Calculations on RbLiPbF6 (rubidium lithium lead fluoride) in P-31c with r²SCAN yield a V/N of 18 A^3/atom.

In the lab, C14H8S4 (Cc) shows a volume of 12.58 Å³/atom (300 K, diffraction). With r2SCAN+rVV10, we obtain for C14H8S4 in Cc a V/N of 12 A^3/atom.

With r²SCAN, we obtain for intermetallic ZrInSn in Cmcm a V/N of 23 A^3/atom.

Calculations on K2As in R-3m with r2SCAN+rVV10 yield a V/N of 33 A^3/atom.

In experiments on Ni3ZnGa3 (Ia-3d), the volume is 13.33 Å³/atom (diffraction). Calculations on intermetallic Ni3ZnGa3 in Ia-3d with r²SCAN yield a V/N of 13 A^3/atom.

With r²SCAN, we obtain for Y2Rh6SiB in Fm-3m a V/N of 16 A^3/atom.

With r²SCAN, we obtain for Na3Ca2PaO6 (sodium calcium protactinium oxide) in C2/m a V/N of 14 A^3/atom.

Calculations on intermetallic YScRh4Ga2 in P4/mmm with r²SCAN yield a V/N of 16 A^3/atom.

With r²SCAN, we obtain for intermetallic Sc3Ir2Ga9 in Immm a V/N of 16 A^3/atom.

Calculations on LaFe2Al2B in P4/mmm with r²SCAN yield a V/N of 16 A^3/atom.

Calculations on AlSnSe in R-3m with r2SCAN+rVV10 yield a V/N of 28 A^3/atom.

Calculations on intermetallic Ti2V5W5 in P3m1 with r²SCAN yield a V/N of 15 A^3/atom.

Calculations on intermetallic AgGa4 in Cmcm with r²SCAN yield a V/N of 19 A^3/atom.

With r2SCAN+U, we obtain for Mg30MnFeO32 (magnesium manganese iron oxide) in Pmmm a V/N of 9 A^3/atom.

Calculations on Bi2ZrS5 (bismuth zirconium sulfide) in Cmcm with r2SCAN+rVV10 yield a V/N of 28 A^3/atom.

With r²SCAN, we obtain for intermetallic Hf6ZnIn2 in P-62m a V/N of 21 A^3/atom.

Calculations on Sr2MnTiO6 (strontium manganese titanium oxide) in Pm-3m with r2SCAN+U yield a V/N of 11 A^3/atom.

With r²SCAN, we obtain for intermetallic YPtGa3 in I4mm a V/N of 19 A^3/atom.

With r²SCAN, we obtain for intermetallic Pd2Pt3In2 in C2/m a V/N of 16 A^3/atom.

With r2SCAN+rVV10, we obtain for InCrTe2 in P-3m1 a V/N of 28 A^3/atom.

Calculations on HfGaSi in Cmcm with r²SCAN yield a V/N of 17 A^3/atom.

Calculations on Fr2CuAsS4 in P-1 with r2SCAN+rVV10 yield a V/N of 29 A^3/atom.

Calculations on Co3MnS4 (cobalt manganese sulfide) in P-43m with r²SCAN yield a V/N of 19 A^3/atom.

With r²SCAN, we obtain for intermetallic Rh4CuZn3 in I4/mmm a V/N of 13 A^3/atom.